NaBF4 (Cmcm): calculated and measured properties

Formation energy
- calculated, GGA-PBE: -2.951 eV/atom
- lab: -1844.7 kJ/mol, or -3.1865 eV/atom (formation enthalpy, 298 K)
- lab: -1774 kJ/mol, or -3.064 eV/atom (formation enthalpy, single crystal, 298 K)
- lab: -1844 kJ/mol, or -3.186 eV/atom (formation enthalpy, 298.15 K, National Bureau of Standards critical evaluation of thermochemical measurements)

Volume
- calculated, GGA-PBE: 13.86 Å³/atom
- lab: 12.11 Å³/atom (diffraction)

Density
- calculated, GGA-PBE: 2.19 g/cm³
- lab: 2.47 g/cm³ (orthorhombic, 293 K)